| compound | space group | system | measured | functional | remark | result |
|---|---|---|---|---|---|---|
| AlNbO4 | Pbcn | - | - | r2SCAN | - | lowest optical-branch frequency at the BZ center (negative for an imaginary mode) 90.72 cm^-1; average ε∞ 5.021; direction-averaged n(0) 2.241 |
| Li2CoTiO4 | P1, No. 1 | Cm ordering | - | MACE-MPA-0 (machine-learned potential) | - | average volume per atom 9 A^3/atom |
| Pb3GeSi6 | R3m | on the lattice of Sn3GeSi6 | - | PBEsol | - | average nearest-neighbor distance 2.429 Å; average distance from the Pb site to its 4 nearest neighbors 2.592 Å |
| Ta3V | Cmmm, No. 65 | - | - | r2SCAN | - | density of states N(E) averaged over approximately EF ± 0.2 eV 1.385 states/eV per atom; average vF 3.957 10⁵ m/s |
| orthorhombic tridymite (SiO2) | C2221 | +2% uniaxial strain along [010] | unstrained SiO2 (quartz, P3121): band gap 9.0 eV (approximate) | PBE | - | theoretical bandgap energy 5.5 eV |
| AlB2-type ZrB2 | P6/mmm | +1.2% uniaxial strain along [11-20] | unstrained ZrB2 (P6/mmm): volume 10.18 Å³/atom (diffraction) | PBE | - | average volume per atom 10 A^3/atom |
| MnFeCoNi | Pmm2, No. 25 | - | - | PBEsol | - | a-axis length 2.475 Å; unit-cell edge length b 3.456 Å; unit cell dimension c 4.937 Å; mass density 8.983 g/cm³; average nearest-neighbor distance 2.442 Å; minimum distance from Fe to its nearest neighbors 2.429 Å |
| VMnZn | Ama2, No. 40 | - | - | PET-OMat-S (machine-learned potential) | - | formation enthalpy 0.1 eV atom⁻¹ |
| Al2SnO5 | P-1, No. 2 | (001) biaxial strain, ε = -0.8% | - | PBE | doubtful | longest O–neighbour distance in the first coordination sphere 1.995 Å |
| Rb | Im-3m | - | - | RPBE | - | density of states N(E) averaged over approximately EF ± 0.2 eV 0.928 states/eV per atom; average vF 7.400 10⁵ m/s |
| WO2F2 (tungsten difluoride dioxide) | Pmc2_1, No. 26 | - | - | rev-vdW-DF2 | - | average volume per atom 20 A^3/atom |
| Ca3HfTiO7 | I4mm, No. 107 | - | - | r2SCAN | - | theoretical min. direct gap 2.559 eV |
| YV4Ag3O12 | C2/m, No. 12 | - | - | PBE+U | - | a-axis length 10.68 Å; unit-cell edge length b 7.749 Å; unit cell dimension c 7.504 Å; lattice angle β of the conventional cell 134.5 degrees |
| I-gold(I) bromide | I4_1/amd, No. 141 | - | - | r2SCAN+D4 | - | theoretical min. direct gap 2.118 eV |
| Ca2FeNiO6 | P4/mmm, No. 123 | - | - | PBEsol | - | density of states N(E) averaged over approximately EF ± 0.2 eV 0.493 states/eV per atom; spin polarization near EF -34.82 %; maximum atom-resolved spin moment 2.518 Bohr magnetons |
| GaAl4As5 | R3m, No. 160 | (11-20) biaxial strain, ε = -1% | - | PBEsol | - | a-axis length 3.992 Å; unit cell dimension c 48.67 Å; mass density 4.063 g/cm³; average nearest-neighbor distance 2.442 Å; minimum distance from As to its nearest neighbors 2.438 Å; longest As–neighbour distance in the first coordination sphere 2.454 Å |
| CdCl2 (cadmium chloride) | Fm-3m, No. 225 | - | CdCl2 (R-3m): density 4.05 g/cm³ (given as relative density) | PBE+D3(BJ) | - | mass density 4.412 g/cm³; average nearest-neighbor distance 2.819 Å; a-axis length 6.511 Å; shortest Cd nearest-neighbor distance 2.819 Å |
| CaCu5 | P6/mmm, No. 191 | - | - | r2SCAN | - | formation enthalpy -0.1 eV atom⁻¹ |
| Ge3ZrTi2O9 | P4/mmm | - | - | PBEsol | - | theoretical bandgap energy 0.9 eV |
| tetragonal cesium superoxide | I4/mmm, No. 139 | (001) biaxial strain, ε = -2% | unstrained CsO2 (I4/mmm): volume 24.55 Å³/atom (diffraction) | AM05 | - | average volume per atom 23 A^3/atom |
| BaIn2Al2 | Imm2, No. 44 | (001) biaxial strain, ε = +3.6% | - | PBEsol | - | a-axis length 4.894 Å; unit-cell edge length b 4.907 Å; unit cell dimension c 11.17 Å; mass density 5.211 g/cm³; average nearest-neighbor distance 2.932 Å; minimum distance from Al to its nearest neighbors 2.706 Å |
| In | I4/mmm | - | plasma energy 10.9 eV (unrestricted Drude plus two-Lorentz fit) | PBE | - | density of states N(E) averaged over approximately EF ± 0.2 eV 0.469 states/eV per atom; average vF 14.35 10⁵ m/s; isotropically averaged Drude plasma energy 10.07 eV; in-plane Drude plasma frequency 10.16 eV; c-axis unscreened plasma energy 9.876 eV; orientation-averaged ρλ product 7.491 10⁻¹⁶ Ω m² |
| LiFeI4 | - | two-dimensional (2D) nanosheet | - | MS2 | - | vacuum work function 5.6 eV |
| W3MoS4Se4 | P3m1, No. 156 | (0001) biaxial strain, ε = -3% | - | PBE+D3(BJ) | - | average volume per atom 18 A^3/atom |